Simulation summary

## AuLi2K3 in P4/nmm, tetragonal, spin-unpolarized
r2SCAN results
formation energy: -0.17 eV/atom

## PbTlCdY in Pmmm, orthorhombic
r2SCAN results
volume: 25.9 Å³/atom

## TcScB2 in Pnma, orthorhombic
PBEsol, Reuss's bound at 300 K results
Reuss bulk modulus at 300 K by PBEsol: 211.2 GPa

## V2Be2MgO8 in P-3, trigonal
r2SCAN results
magnetic moment: 0.00 μB/atom

## TiK2S3 in Cmcm, orthorhombic
HSE06 results
magnetic moment: 0.00 μB/atom

## Pb2NaSbTe4 in P2/m, monoclinic
r²SCAN+rVV10 results
formation energy: -0.48 eV/atom

## Nb2Sn3CdBa6O18 in I4/m, tetragonal
r2SCAN results
calculated band gap: 2.22 eV

## Bi2HgCs6 in Fm-3m, cubic
r²SCAN+rVV10 results
calculated band gap: 0.00 eV

## MoTaCsO6 in Ima2, orthorhombic
r2SCAN results
calculated Kane energy of the transition across the least direct gap: 0.01 eV

## ReNb3 in P4/mmm, tetragonal
PBEsol results
formation energy: -0.17 eV/atom

## Bi2Ni2ZrMg in P-4m2, tetragonal
r²SCAN+rVV10 results
magnetic moment: 0.00 μB/atom

## WTiLi2O6 in Pc, monoclinic
r2SCAN results
volume: 10.0 Å³/atom

## sodium lutetium sulfide in R-3m, rhombohedral, temperature: 300
r2SCAN results
lattice thermal conductivity in its best direction at 300 K by the Boltzmann equation in r2SCAN: 5.67 W/(m K)
mean lattice thermal conductivity with one isotope of each element at 300 K by the Boltzmann equation in r2SCAN: 4.59 W/(m K)
share of the heat-carrying phonons' scattering that is by four-phonon collisions at 300 K by the Boltzmann equation in r2SCAN: 9 %
free path beyond which half of the heat is carried at 300 K by the Boltzmann equation in r2SCAN: 19.6 nm

## MoAlB MAB phase in Cmcm
LDA results
depth of absorption at 30.4 nm by TDDFT: 13.3 nm
depth of absorption at 58.4 nm by TDDFT: 11.7 nm
reflectance at 30.4 nm by TDDFT: 1.12 %
reflectance at 58.4 nm by TDDFT: 22.4 %

## TcSiP in C2/m
r2SCAN results
density: 6.19 g/cm³
energy above competing phases: 4 meV/atom
cohesive energy: 5.33 eV/atom
states at Fermi level: 0.03 per eV per atom

## iridium ditelluride in P-3m1, trigonal
PBEsol results
density: 10.39 g/cm³
states at Fermi level: 0.58 per eV per atom
lab value: density = 10.3 g/cm³ (X-ray density)

## antifluorite disodium oxide
r2SCAN results
static dielectric constant: 6.5
lab value: static permittivity = 15 (at 450 MHz)

## Heusler ScPd2Al in Fm-3m
PBEsol results
resistivity at 300 K of a square wire 8 nm wide: 27.5 μΩ cm

## Li2CsCl3 in I4/mmm, tetragonal
HSE06 results
calculated band gap: 6.80 eV

## Rh2CeB2C in I4/mmm, tetragonal
r2SCAN results
volume: 12.5 Å³/atom
lab value: volume = 12.52 Å³/atom (diffraction)

## CsBC7 in P-6m2, hexagonal
r2SCAN results
density: 2.84 g/cm³
cohesive energy: 6.83 eV/atom

## Ni2YKTe4 in P4mm, tetragonal
r²SCAN+rVV10 results
share of sunlight that a flat surface absorbs: 45 %
plasmonic quality −ε1/ε2 at 633 nm: 0.60
reflectance at 633 nm: 58 %

## CsAsS2O8 in P1, triclinic
HSE06 results
calculated band gap: 6.36 eV

## KNaI2O6 in P21/c, monoclinic
r2SCAN results
electronic permittivity: 2.93
lowest optical vibration at Γ: -43 cm⁻¹
highest vibration at Γ, with the longitudinal shift: 829 cm⁻¹

## zinc cyanamide in I-42d, tetragonal
r²SCAN, static, by perturbation theory results
powder-averaged static d: 0.22 pm/V
largest static d for like polarisations: 0.30 pm/V

## monoclinic germanium arsenide
optB86b-vdW results
density: 5.23 g/cm³
energy above competing phases: -11 meV/atom
lab value: density = 5.37 g/cm³ (SiAs type, directly measured density)

## SrPb(CO3)2 in R3m
PBEsol results
volume: 12.8 Å³/atom

## lithium aluminum chloride in I-4, tetragonal, gap: HSE06, wavelength: 589, thickness: 500
an independent-particle absorption spectrum (r²SCAN+rVV10, shifted to HSE06's gap) results
Abbe number: 52.5

## GaCaSiH in P3m1, trigonal
r²SCAN+rVV10 results
calculated band gap: 0.44 eV

## ZrBaP2 in R-3m, rhombohedral
HSE06 results
calculated band gap: 0.00 eV

## TiMg2B6 in P6/mmm, hexagonal
phonons alone in PBEsol, at 300 K results
mean free path of electrons at 300 K: 16.6 nm

## Ga4PtPd in P4/mmm, tetragonal
r2SCAN results
magnetic moment: 0.00 μB/atom